DFT results

In4Se3 [Pnnm]
functional: PBE
longitudinal sound velocity: 2.75 km s⁻¹
vT: 1.57 km s⁻¹
ΘD: 166 K
experimental value: longitudinal speed of sound = 3.15 km/s (polycrystal, ultrasonic measurement), transverse speed of sound = 1.81 km/s (polycrystal, ultrasonic measurement), Debye temperature = 198 K (from elastic constants, ultrasonic pulse-echo)

rock-salt SrO [Fm-3m]
functional: rev-vdW-DF2
calculated smallest direct band-gap energy Eg,dir: 3.36 eV
experimental value: smallest direct gap = 5.79 eV (at X, at an unstated temperature, by optical measurements, on a single crystal)

FeSO4 [Pnma]
functional: RPBE
site-resolved spin magnetic moment of Fe: 3.32 μB
experimental value: FeSO4 (CrVO4 type, Cmcm): ordered moment = 4.1 μB (for Fe)

antifluorite Li2Te [Fm-3m]
functional: r2SCANh
atomic volume: 23.0 Å³ per atom
experimental value: volume = 22.93 Å³/atom (diffraction)

CdI2-type PdTe2
functional: rev-vdW-DF2
enthalpy of formation: -0.34 eV atom⁻¹
experimental value: formation enthalpy = -0.2617 eV/atom (298.15 K, solution calorimetry)

orthorhombic Bi2S3
functional: PBE
remark: the highest polar mode's
zone-center TO phonon frequency: 288 cm⁻¹

delafossite CuAlO2 [R-3m], r²SCAN-relaxed geometry
functional: r2SCAN with independent particles and HSE06's gap, at 589 nm
refractive index n: 2.24
birefringence: 0.367

CaMg2Bi2 [P-3m1], geometry: r2SCAN-rVV10
functional: evGW0
calculated smallest direct band-gap energy Eg,dir: 1.54 eV

B1 SrSe
functional: RPBE
second-order elastic constant C33: 80.3 GPa
second-order elastic constant C44: 21.0 GPa
second-order elastic constant C66: 21.0 GPa

LiLuF4 [I4_1/a]
functional: RPBE
second-order elastic constant C33: 134 GPa
second-order elastic constant C44: 33.5 GPa
second-order elastic constant C66: 23.9 GPa

RuGa2 [Fddd]
functional: r2SCANh
calculated smallest direct band-gap energy Eg,dir: 1.59 eV

cubic Laves phase HfMo2
functional: r2SCAN+D4
enthalpy of formation: -0.15 eV atom⁻¹
experimental value: formation enthalpy = -19.2 kJ/mol (powder, high-temperature direct synthesis calorimetry)

Ba2CuTeO6 [C2/m]
functional: r2SCAN+U
remark: with HSE06's ε∞
maximum phonon frequency at Γ with the non-analytical term correction: 736 cm⁻¹

Mn7SiO12 [I41/acd]
functional: LDA
bulk modulus B0: 191 GPa

Cs2HfF6 [P-3m1]
functional: r2SCAN0
enthalpy of formation: -3.80 eV atom⁻¹

BaNiF4 [Cmc2_1]
functional: B3LYP
remark: in its own antiferromagnetic order
net spin moment: 0.00 μ_B/atom